Simulation summary

DFT-HSE06 run on TiW6 (No. 166), Hf(Ti) center, 1 out of 4 finished: density of states within about 0.4 eV of the Fermi energy = 0.362 states/eV per atom
DFT-HSE06 run on GeSe2 (No. 122), Bi(Se) center, 1 out of 32 finished: theoretical largest spacing between adjacent energy levels near the Fermi level = 1.292 eV, theoretical occupied-unoccupied gap = 1.292 eV, total spin magnetic moment of the cell = 1 μB, maximum local spin moment = 0.360 μB; vs measured: undoped GeSe2 (amorphous): optical gap = 2.1 eV (298 K)
r2SCAN+SOC run on Ag2GeSTe2(100) slab (No. 36), thickness t = 13.0 Å (remark: doubtful: it includes the strain energy of another functional's geometry) finished: surface energy γ = 0.11 J/m²
DFT-PBEsol run on Zr2WMoC4 (P2/m), neutral Zr vacancy (site 1 of 2), 32-atom cell finished: density of states within about 0.4 eV of the Fermi energy = 0.331 states/eV per atom
HLE16 run on high-pressure δ-V2O5, Pt(V) center, with 25% platinum finished: theoretical largest spacing between adjacent energy levels near the Fermi level = 0.312 eV, theoretical occupied-unoccupied gap = 0.205 eV; vs measured: undoped V2O5 (Pmmn): band gap = 2.2 eV
MACE-MPA-0 (machine-learned potential) run on Sn4AsSeS2 (No. 10), Br(S) center (site 1 of 2), 1 out of 8 finished: substitutional energy = -0.24 eV
r2SCAN+SOC run on Rh5Sn(010) slab (No. 65), thickness t = 17.4 Å finished: electron work function = 4.85 eV
DFT-HSE06 run on beta-As2Te3 (R-3m), Pd substituting for Te (3-fold site), 1 in 21 finished: theoretical occupied-unoccupied gap = 0.154 eV
DD-r2SCANH run on palmierite-type Ba3Nb2O8, Br(O) center (2-fold site), 1 out of 16 finished: theoretical largest spacing between adjacent energy levels near the Fermi level = 4.539 eV, total spin magnetic moment of the cell = 1 μB, maximum local spin moment = 0.689 μB
HISS run on La2Co3NiSi4 (C222), Al substituting for Co (site 1 of 3), 1 in 9 (remark: doubtful: the cell isn't fully relaxed) finished: density of states within about 0.4 eV of the Fermi energy = 0.259 states/eV per atom, spin polarization near the Fermi level = 1.88 %, total spin magnetic moment of the cell = 14.37 μB, maximum local spin moment = 1.919 μB
PET-OMat-S+D3(BJ) (machine-learned potential) run on Ba2LaCu5S6 (C2/m), N substituting for S (3-fold site), 1 in 12 finished: substitutional energy = 2.65 eV
DFT-HSE06 run on Cu2ZnGeS2Se2(110) slab (No. 31), thickness t = 10.0 Å finished: theoretical lowest direct band-gap energy E_dir = 2.112 eV; vs measured: Cu2ZnGeS2Se2 (alloy, I-4): band gap = 1.69 eV (film, external quantum efficiency edge)
DFT-r2SCAN run on Cd2Zn2S3Se (No. 38), P(S) center (site 2 of 2), 1 out of 12 finished: substitutional energy = 2.53 eV
BLYP+U+SOC run on DyAu2Al2(100) slab (No. 129), thickness t = 4.3 Å finished: net magnetic moment μ = 1.04 Bohr magnetons per atom
MVS run on MgRhPdZn (No. 216) finished: density of states within about 0.2 eV of the Fermi energy = 0.225 states/eV per atom, average electron speed at the Fermi level = 8.121 10⁵ m/s
DFT-PBEsol run on MnCoCdSi (No. 99) finished: density of states within about 0.2 eV of the Fermi energy = 0.386 states/eV per atom, average electron speed at the Fermi level = 4.241 10⁵ m/s, spin polarization near the Fermi level = 1.98 %, maximum local spin moment = 2.351 μB, modulus of rigidity (Hill average) = 78.83 GPa, VRH Young's modulus = 202.1 GPa
MACE-MPA-0 (machine-learned potential) run on Y2CoPdC (No. 123), Zn(Pd) center, 1 out of 6 finished: substitutional energy = 1.00 eV
DFT-PBEsol run on Ta2W2C3Si (No. 12) finished: shortest interatomic distance d_min = 2.115 Å
SG4 run on Mg2Zr3Pd3 (No. 193), neutral Zr(Mg) center, 32-atom cell, chemical potentials of the pure elements (remark: doubtful: it includes the strain energy of another functional's geometry) finished: defect formation energy = 0.61 eV
r2SCAN-L run on Zr (Fm-3m) finished: density of states within about 0.2 eV of the Fermi energy = 1.510 states/eV per atom, average electron speed at the Fermi level = 4.670 10⁵ m/s
HISS+SOC run on AgAlO2(100) slab (No. 33), thickness t = 10.7 Å finished: theoretical band gap = 2.68 eV; vs measured: bulk AgAlO2 (Pna21): band gap = 2.83 eV
DFT-PBEsol run on CeNiAs (P-6m2), Si substituting for As, 1 in 8 finished: total spin magnetic moment of the cell = 4.631 μB, maximum local spin moment = 0.503 μB, density of states within about 0.4 eV of the Fermi energy = 2.526 states/eV per atom, spin polarization near the Fermi level = 40.46 %
DFT-HSE06 run on beta-Al2TiO5, As(Al) center, 1 out of 12 finished: theoretical largest spacing between adjacent energy levels near the Fermi level = 2.720 eV, theoretical occupied-unoccupied gap = 2.720 eV
DFT-r2SCAN run on In3AlN2As2 (Cm), (010) surface, 3.6 Å film finished: surface energy γ = 0.39 J/m²